r²SCAN predicts that the (101) surface of IrNi4 [I4/m] (9.0 Å film) has a N(E) within ~0.2 eV of E_F of 1.134 states/eV per atom, a near-E_F spin polarization of -58.80 % and a maximum site-projected spin moment of 0.917 μB.

mBEEF predicts that substitutional Cd on the Al site (CdAl) (site 5 of 5) in TiNiAl5 [R3m, no. 160] (site fraction 1/20) has a N(E) within ~0.4 eV of E_F of 0.503 states/eV per atom.

rev-vdW-DF2 gives Ga4Al3Sb7 [R3, no. 146] a calculated widest gap in the density of states around E_F of 0.580 eV and a calculated HOMO-LUMO energy gap ΔE_HL of 0.580 eV.

ωB97X predicts that Sn3GeS3Se5 [P3m1, no. 156] has a calculated widest gap in the density of states around E_F of 5.041 eV and a calculated HOMO-LUMO energy gap ΔE_HL of 5.041 eV.

HSE12 predicts that Ti2MoAl3 [Cmmm, no. 65] has a N(E) within ~0.2 eV of E_F of 0.497 states/eV per atom.

SevenNet-l3i5+D3(BJ) (machine-learned potential) gives an ultrathin sheet of USbAsO6 [Cm, no. 8] (number of layers: 1) an energy of cleavage of 0.68 J/m^2.

HSE predicts that UAsS [P4/nmm, no. 129] has a N(E) within ~0.2 eV of E_F of 0.319 states/eV per atom, a near-E_F spin polarization of 49.44 % and a maximum site-projected spin moment of 2.285 μB. As measured, it has an ordered moment of 1.24 μB (for U, by neutron scattering).

vdW-DF predicts that Ni4ZnO5 [Immm, no. 71] (remark: not the ground state) has a net magnetic moment μ of 0.75 Bohr magnetons per atom.